DFT results

* RhN2 [Pnnm], +1.6% uniaxial strain along [010]: PET-OMat-S (machine-learned potential) volume 9 A^3/atom
* purple plague (gold dialuminide) [Fm-3m], under uniaxial strain of +2% in the [110] direction: DFT-PBEsol volume 18 A^3/atom [observed: unstrained AuAl2 (Fm-3m): volume 18.00 Å³/atom (diffraction)]
* ScRuCuSn [F-43m]: DFT-PBEsol volume 16 A^3/atom
* Sc₃TeS₂ [P-3m1], -0.75% biaxial strain parallel to (0001): rev-vdW-DF2 volume 22 A^3/atom
* MoNi₅Si₆ [P4mm]: mBEEF volume 12 A^3/atom
* SiCl₃ [R-3], P = 1 GPa: r²SCAN+D3(BJ) volume 26 A^3/atom
* BaO₆Br₂ [C2/c]: DFT-r2SCAN volume 18 A^3/atom [observed: volume 17.99 Å³/atom (diffraction)]
* Rb₄AgH₅ [R-3m]: SevenNet-0 (machine-learned potential) volume 23 A^3/atom